CaMgPH in R-3m
functional: rVV10
calculated band gap: 1.32 eV

Rh2Co in Cm, FM configuration
functional: DFT (LDA)
calculated band gap: 0.00 eV

ZrPtS4 in P2/m, uniaxial [001] strain of +0.5%
functional: evGW0@r²SCAN
calculated band gap: 1.72 eV

Ti4Te3SeH4I4 in R3m
functional: rVV10
calculated band gap: 0.80 eV

Sr2ZnPAs in Cmc2_1, under an applied pressure of 4 GPa
functional: HSE12
calculated band gap: 1.58 eV

NbFeSb in P63mc, on the lattice of HfFeSb
functional: DFT-HSE06
calculated band gap: 0.29 eV
lab value: unstrained NbFeSb (F-43m): band gap 0.41 eV (room-temperature FTIR reflectance)

NaSnF2Cl in P2_1/m
functional: r²SCANh
calculated band gap: 4.65 eV

C5H6IN3O2 in P2_12_12_1, under an applied pressure of 1 GPa
functional: r²SCAN+D3(BJ)
calculated band gap: 1.71 eV
lab value: C5H6IN3O2 (P212121) at ambient pressure: optical gap 2.53 eV (UV-Vis transmission cutoff)

TaSi7C8 in P3m1
functional: DFT-HSE06
calculated band gap: 0.00 eV

Ru2Ir3Ag3 in Pmm2, lattice parameters set to Ru2Co3Ag3 values
functional: DFT-HSE06
calculated band gap: 0.00 eV

Pb2S3 in P21/c, at 1 GPa
functional: DFT-HSE06
calculated band gap: 0.44 eV

1T-NbS2 in P-3m1, under an applied pressure of 0.5 GPa
functional: r²SCAN+D3(BJ)
calculated band gap: 0.00 eV
lab value: NbS2 (P63/mmc) at ambient pressure: band gap 0 eV (a metal, no gap)

Ag2ScAlO4 in R-3m
functional: DFT-HSE06
calculated band gap: 2.96 eV

TaNbC2 in P2/m, P2/m order
functional: optB88-vdW
calculated band gap: 0.00 eV

SrInVF6 in P312
functional: DFT-r2SCAN
calculated band gap: 1.05 eV

ordered ZnSe0.125Te0.875 in Pmm2
functional: HISS
calculated band gap: 2.34 eV

dimorphite (As4S3) in Pnma
functional: PBE0
calculated band gap: 3.66 eV

LuNiGa5 in P4/mmm, +3% (001) biaxial strain
functional: DFT-r2SCAN
calculated band gap: 0.00 eV

CaMg5As4 in P-3m1, +2% (0001) biaxial strain
functional: DFT-HSE06
calculated band gap: 1.43 eV

In3AuAl2Sb6 in Pmm2
functional: DFT-HSE06
calculated band gap: 0.00 eV

CsAgCdS2 in P2/c
functional: DFT-HSE06
calculated band gap: 2.96 eV
lab value: CsAgCdS2 (alloy, I4/mmm): band gap 2.42 eV (diffuse reflectance)

C18H12N2S2 in P-1
functional: HISS
calculated band gap: 1.04 eV

Ni3Cd in Pmm2, on the lattice of Ni3Ag
functional: DFT-HSE06
calculated band gap: 0.00 eV

SrLi2Pt in Cmcm
functional: r²SCAN+SOC
calculated band gap: 0.00 eV